First-principles data

r²SCAN run on monoclinic NaHg2AlF8 in C2/m finished: energy offset between the first and second valence bands = 0.21 eV
r²SCAN run on cubic CoNiCuAl in F-43m finished: minimum cobalt–aluminum bond distance d_min = 2.46 Å, minimum cobalt–copper bond distance d_min = 2.46 Å, minimum nickel–copper bond distance d_min = 2.46 Å
r²SCAN run on LiAgPuF6 in P-31c finished: effective density of states at the valence band edge at room temperature = 9.4e+20 cm⁻³, splitting between the top valence band and the next same-spin band = 0.00 eV, absolute VBM↑–VBM↓ separation = 0.12 eV
r²SCAN run on orthorhombic Sr2Rh3Ir2B4 in Fmmm finished: enthalpy of formation = -0.7 eV/atom
r²SCAN run on LiInGe2O6 in C2/c finished: minimum germanium–oxygen bond distance d_min = 1.72 Å, minimum lithium–oxygen bond distance d_min = 1.99 Å, minimum indium–oxygen bond distance d_min = 2.11 Å
r²SCAN run on orthorhombic Rh2SnAs in Pmn2_1 finished: intraband plasma frequency = 3.35 eV, Fermi-surface rms average of vF = 6.31 ×10⁵ m/s, electrical resistivity times electron MFP = 28.6 ×10⁻¹⁶ Ω m², minimum plasma frequency = 2.15 eV, maximum Drude plasma frequency = 4.63 eV, ρλ product along the best axis = 15.6 ×10⁻¹⁶ Ω m²
r²SCAN run on tetragonal SrGa4Sn4 in P4_2/nmc finished: density of electronic states at εF = 0.32 per eV per atom
r2SCAN+U run on monoclinic Sr5Fe4MoO15 in C2/m finished: enthalpy of formation = -2.4 eV/atom
r²SCAN run on La6RhGe2S14 in P1 finished: m*h (16° off [1−1−1]) = 3.8 m_0, m*h (15° off [110]) = 5.6 m_0, m*h (20° off [101]) = 10 m_0
r²SCAN run on tetragonal MgNi2Ga in P4/mmm finished: hyperbolic window width = 0.00 eV, average interband ε₂ between 800 and 2500 nm = 10
r2SCAN+rVV10 run on triclinic C17H13BrN4O2 in P-1 finished: N 2p electron count per atom (filled states) = 3.4, DOS-weighted average of E − E_VBM over occupied N 2p states = -4.26 eV, Br 4p electron count per atom (filled states) = 5.0, DOS-weighted average of E − E_VBM over occupied Br 4p states = -2.24 eV
r²SCAN run on Ag5Al7 in Pmm2 (remark: metallic, and in good metals electrons carry most of the heat) finished: Pugh's ratio B/G = 3.34, compressional wave velocity = 4.78 km/s, shear wave velocity = 2.21 km/s, mean sound velocity vm = 2.49 km/s, ΘD = 292 K, minimum lattice thermal conductivity κ_min = 0.79 W/(m·K)
r2SCAN+U run on ScGeMoO6 in P42nm finished: minimum germanium–oxygen bond distance d_min = 1.88 Å, minimum molybdenum–oxygen bond distance d_min = 1.93 Å, minimum scandium–oxygen bond distance d_min = 2.05 Å
r²SCAN run on tetragonal BaTiRhP2 in I-4m2 finished: average interband ε₂ between 800 and 2500 nm = 16
r²SCAN run on trigonal Sr2Mg12Sn7 in P-3 finished: density of electronic states at εF = 0.12 per eV per atom
r2SCAN+rVV10 run on monoclinic CoPd3Se8 in C2/m finished: minimum cobalt–selenium bond distance d_min = 2.38 Å, minimum palladium–selenium bond distance d_min = 2.50 Å
r2SCAN+rVV10 run on triclinic AgCN4H4 in P-1 finished: band gap pressure coefficient = 21.1 meV/GPa, calculated band gap volume deformation potential = -0.65 eV, calculated derivative of the smallest direct gap with respect to ln V = 1.60 eV, hydrostatic bulk modulus = 31.1 GPa
r²SCAN run on ScMg2Pd2Ga in Pmc21 finished: unscreened Drude plasma energy = 4.15 eV, minimum Drude plasma frequency over polarization directions = 3.52 eV, lowest plasmon energy ħω_pl = 11.51 eV, plasmonic quality factor −ε1/ε2 at 633 nm = 0.49, αs (opaque sample) = 33 %, T_vis of a 10 nm film = 26 %
r²SCAN run on CaCrGe3 in P63/mmc finished: elastic constant C11 = 151 GPa, elastic constant C12 = 62.4 GPa, elastic constant C13 = 32.0 GPa, elastic constant C33 = 105 GPa, elastic constant C44 = 55.1 GPa
r²SCAN run on Li6HfZr2N6 in P-31m finished: me* (∥ ab) = 0.58 m_0, me* along c = 4.7 m_0
r²SCAN run on tetragonal Ir2AgGa2 in P4/mbm finished: G = 53.2 GPa, Young's modulus (Y) = 146 GPa, Poisson's ratio = 0.37, crystal density = 13.8 g cm⁻³, hydrostatic bulk modulus = 193 GPa, universal anisotropy = 0.79
r²SCAN run on tetragonal Mg3AsN in P4/mbm finished: bulk modulus B0 = 94 GPa
HSE06 run on orthorhombic ZnSnO3 in Pnma finished: calculated Eg (direct) = 3.12 eV, calculated fundamental gap including spin–orbit effects = 3.09 eV, calculated minimum vertical band gap in the presence of SOC = 3.12 eV [measured: ZnSnO3 (R-3): band gap = 3.7 eV (powder, optical absorption); ZnSnO3 (phase not stated): band gap = 3.5 eV (1e+20 carriers per cm³)]
r²SCAN run on rhombohedral Mg4NiRh3 in R-3m finished: Ni 3d electron count per atom (filled states) = 9.1, occupied Ni 3d band centre relative to EF = -1.20 eV, Rh 4d electron count per atom (filled states) = 8.9, occupied Rh 4d band centre relative to EF = -1.84 eV